Crystal	Symmetry	System	Theory	Remark	Result	experimental value
Ba4Pa2O9	C2, monoclinic	treated as non-magnetic	r2SCAN	-	theoretical band gap 3.6 eV	-
Co4ZnAl3	Im-3m, cubic	-	r2SCAN	-	volume per atom 11 Å³ per atom	-
NiCuZn3Sb3	P3m1	(10-13) surface, no spin	r2SCAN	perhaps lowered by a distortion	surface energy 0.7 J m-2	-
NaTi2O4	P2/m, monoclinic	-	r²SCAN+U	-	volume per atom 12 Å³ per atom	NaTi2O4 (Pnma): volume 10.51 Å³/atom (diffraction)
KVAs	P4/nmm	-	r2SCAN	-	volume per atom 30 Å³ per atom	-
Sm2Mo2C3	C2/m, monoclinic	-	PBEsol	-	PBEsol band gap excluding f states (at the Hubbard-I valence) 0.0 eV	-
Li2MgSiO4	I-42m	-	r²SCAN+U	-	mass density 2.69 g/cc; energy above the convex hull of competing phases 27 meV/atom	-
MgSc2S4	Fd-3m, cubic	-	HSEsol	-	volume per atom 21 Å³ per atom	volume 21.43 Å³/atom (diffraction)
PbPt2I6	P-1	-	r²SCAN+rVV10	-	volume per atom 36 Å³ per atom	-
LaIrSi	I41md, tetragonal	-	PBE	-	theoretical band gap 0.0 eV	LaIrSi (LaIrSi (ZrOS) type, P213): band gap 0 eV (a metal, no gap)
CaTiN2	I-42d, tetragonal	-	PBE	-	formation energy per atom -1.3 eV per atom	-
Y2CSe	R-3m	-	r2SCAN	-	total magnetic moment per atom 0.0 μB/atom	-
MgCu5Al2	P4/mmm, tetragonal	-	PBE	-	incompressibility 109 GPa	-
Ca3BrCl2F3	C2/m, monoclinic	-	PBE	-	formation energy per atom -3.1 eV per atom	-
Ra3As2S8	C2/c, monoclinic	-	r2SCAN	-	r2SCAN-calculated ε_inf 4.70	-
Sr2BC2N2(CN)	P-1	-	r2SCAN	-	formation energy per atom -0.4 eV per atom	-
Na7Fe2O2F9	C2/m, monoclinic	-	r²SCAN+U	-	mass density 2.91 g/cc; energy above the convex hull of competing phases 117 meV/atom	-
ScGaCl2F4	P1, triclinic	treated as non-magnetic	r²SCAN+U	-	formation energy per atom -3.0 eV per atom	-
DyPt2In	P63/mmc, hexagonal	-	PBE	-	incompressibility 123 GPa	-
Ca2YInS4	C2/m	-	HSEsol	-	theoretical minimum direct band gap 1.35 eV; mass density 3.67 g/cc; energy above the convex hull of competing phases 100 meV/atom	-
NiVF4	Cmmm, orthorhombic	-	r²SCAN+U	-	theoretical minimum direct band gap 1.45 eV	-
GeF4	I-43m, cubic	-	rev-vdW-DF2	-	formation energy per atom -2.4 eV per atom	-
Rb2KInF6	Fm-3m	-	HSE06	-	theoretical band gap 7.5 eV	-
Na2BaCdP2	Pmc21	-	r²SCAN+rVV10	-	volume per atom 25 Å³ per atom	-
Li2CuF4	P21/c, monoclinic	-	r2SCAN	-	mass density 3.79 g/cc; energy above the convex hull of competing phases 36 meV/atom; E_coh 4.07 eV per atom	-
Sr2IrO4	I4/mmm, tetragonal	-	r2SCAN	-	maximum local magnetic moment 0.42 Bohr magnetons; magnetization 0.11 T; absolute DOS spin polarization at EF 65 %; magnetic energy difference ΔE = E_other − EFM (lowest-energy other order) 0.0 meV per magnetic atom	Sr2IrO4 (I41/acd): saturation moment per atom 0.02 μB (weak ferromagnetic moment from spin canting, approximate); Sr2IrO4 (single-layer Ruddlesden-Popper, tetragonal, I41/acd): ordered moment 0.29 μB (for Ir, neutron powder diffraction)
Cr3O8	Pnnm	-	r2SCAN	-	volume per atom 14 Å³ per atom	-
Na2W2Re2O13	I4/mmm, tetragonal	-	r2SCAN	-	volume per atom 12 Å³ per atom	-
Ca2Si	Fm-3m, cubic	-	diffusion Monte Carlo on cohesion (with LDA's fixed nodes)	-	atomisation energy per atom calculated with diffusion QMC 3.23 eV per atom	-
TaCrCo2As2	I-42d, tetragonal	-	PBE	-	formation energy per atom -0.2 eV per atom	-
CsCr3O8	P-3	-	r2SCAN	-	formation energy per atom -2.1 eV per atom	-
GdN	P63/mmc, hexagonal	-	r2SCAN	-	mass density 9.18 g/cc; energy above the convex hull of competing phases 117 meV/atom; E_coh 6.07 eV per atom; Fermi-level density of states 0.02 per eV per atom	GdN (cubic, Fm-3m): density 9.1 g/cm³ (298 K)